DFT results

According to HSE06 hybrid DFT, BaAl2O4 (space group P6322) (-0.75% uniaxial strain along [1-100]) (remark: without LO-TO splitting) has a highest Γ-point phonon frequency of 973 cm^-1. According to SevenNet-0 (machine-learned potential), high-pressure orthorhombic FeP4 (remark: without LO-TO splitting) has a highest Γ-point phonon frequency of 389 cm^-1. At the r2SCAN meta-GGA level, CrW2 (space group C2/m) (on the lattice of VW2) (remark: without LO-TO splitting) shows a highest Γ-point phonon frequency of 278 cm^-1. According to DFT (PBEsol), Ta2CuAs4 (space group P-4m2) (remark: without LO-TO splitting) has a highest Γ-point phonon frequency of 279 cm^-1. According to PET-OMat-S (machine-learned potential), RuCoNi2Si8 (space group P4/mmm) (remark: without LO-TO splitting) has a highest Γ-point phonon frequency of 408 cm^-1. At the DFT (PBEsol) level, Z phase (TaCrN) (remark: without LO-TO splitting) shows a highest Γ-point phonon frequency of 592 cm^-1. According to DFT (PBEsol), BiAgSeS (space group P3m1) (on the lattice of YAgSeS) (remark: without LO-TO splitting) has a highest Γ-point phonon frequency of 322 cm^-1. According to r2SCAN meta-GGA, Sc3Sb2S (space group Immm) (on the lattice of Sc3As2S) (remark: without LO-TO splitting) has a highest Γ-point phonon frequency of 352 cm^-1. According to r2SCAN meta-GGA, InAl3P2As2 (space group R3m) (at 2 GPa) (remark: without LO-TO splitting) has a highest Γ-point phonon frequency of 466 cm^-1. At the DFT (PBEsol) level, BaCaAuP (space group F-43m) (remark: without LO-TO splitting) shows a highest Γ-point phonon frequency of 157 cm^-1. According to Stillinger-Weber (force field), ZnHg3S4 (space group Amm2) (remark: without LO-TO splitting) has a highest Γ-point phonon frequency of 416 cm^-1. At the r2SCAN meta-GGA level, Ge4SSeTe2 (space group R-3m) (at 1.5 GPa) (remark: without LO-TO splitting) shows a highest Γ-point phonon frequency of 215 cm^-1. At the r2SCAN meta-GGA level, In2GeTe (space group I-42d) (-0.8% biaxial strain in the (001) plane) (remark: without LO-TO splitting) shows a highest Γ-point phonon frequency of 246 cm^-1. According to DFT (PBEsol), Na2TiCrSe4 (space group P2/m) (remark: without LO-TO splitting) has a highest Γ-point phonon frequency of 279 cm^-1. At the GFN1-xTB (tight binding) level, r-BN (space group R3m) (+2% biaxial strain in the (0001) plane) (remark: without LO-TO splitting) shows a highest Γ-point phonon frequency of 1140 cm^-1. Measurements on unstrained BN (rhombohedral, ABC stacking, R3m) find a highest zone-centre phonon of 1366 cm⁻¹ (powder, Raman spectroscopy). According to rVV10, HgGeS (space group P3m1) (-2.4% biaxial strain in the (0001) plane) (remark: without LO-TO splitting) has a highest Γ-point phonon frequency of 358 cm^-1.